Computed values

PET-MAD-S 1.6 (machine-learned potential) predicts that Au4Hf2Pd3 in C2/m has a volume of 16.9 Å³ per atom.

vdW-DF3-opt2 gives graphite (C) in P6_3/mmc (+1.5% shear strain between [11-20] and [0001]) an energy relative to the unstrained cell of 0.035 meV/atom and a shear stress of 0.087 GPa.

rev-vdW-DF2 gives As2Sb2Se3Te3 in R3m a lattice constant a of 4.065 Å, a lattice constant c of 57.91 Å, a density of 6.091 g/cm³ and a mean distance to the nearest neighbour of 2.874 Å.

PBEsol gives Co5Cr in Cmmm (remark: doubtful) a density of states within about 0.2 eV of the Fermi level of 1.335 states/eV per atom, a spin polarisation near the Fermi level of -36.01 % and a largest spin moment on one atom of 1.503 μB.

In the lab, Ba2IrO4 (I4/mmm) shows a band gap of 0.11 eV (film, 295 K, optical absorption edge). HSE06 gives Ba2IrO4 in I4/mmm a computed band gap of 0.00 eV.

PBEsol gives AlAs4Ga6N3 in Imm2 a volume of 17.2 Å³ per atom.

PBEsol+DMFT gives F8Ga2Pd in C2/m a largest lasting moment of a d shell in the paramagnet of 1.885 μB and a largest instantaneous moment of a d shell of 1.913 μB.

r2SCAN predicts that Au5Ta in P4/mmm (-1.5% uniaxial strain along [100]) has a density of states within about 0.2 eV of the Fermi level of 0.436 states/eV per atom, an energy relative to the unstrained cell of 1.385 meV/atom and a uniaxial stress, positive in tension of -1.416 GPa.

EV93 gives Hf3NbC2Si2 in P-6m2 a computed band gap of 0.00 eV.

r2SCAN predicts that BiISr2 in R-3m has a volume of 41.3 Å³ per atom.

optB88-vdW gives C10H18Br2N4S2Sn in P-1 (remark: doubtful: the cell's symmetry or starting geometry may have kept it from a lower structure) a computed smallest direct gap of 3.404 eV.

r2SCAN gives YAP (AlO3Y) (+3% biaxial strain in the (100) plane) a hole mass (harmonic mean over directions) of 1.019 m_e, an energy relative to the unstrained cell of 21.74 meV/atom and a mean in-plane stress, positive in tension of 11.31 GPa.

HSE12s gives Co2NbTa3W2 in Pmm2 (on the lattice of Ta3NbW2Ru2) a computed band gap of 0.00 eV.

r2SCAN gives Sc3Si2Sn3 in P-62m (+5.4% shear strain between [1-100] and [11-20]) a density of states within about 0.2 eV of the Fermi level of 0.445 states/eV per atom, an energy relative to the unstrained cell of 0.039 meV/atom and a shear stress of 0.538 GPa.

r2SCAN+SOC gives Cs4In4As3P in P1 (remark: doubtful: it includes the strain energy of another functional's geometry) a formation energy of -0.57 eV per atom.

MACE-MPA-0 (machine-learned potential) predicts that Bi2Cs in Fd-3m has a shear modulus (Hill average) of 11.79 GPa, a Young's modulus (Hill average) of 31.48 GPa, an elastic constant C11 of 49.53 GPa, an elastic constant C12 of 22.79 GPa, an elastic constant C44 of 10.84 GPa and a Poisson's ratio (Hill average) of 0.335.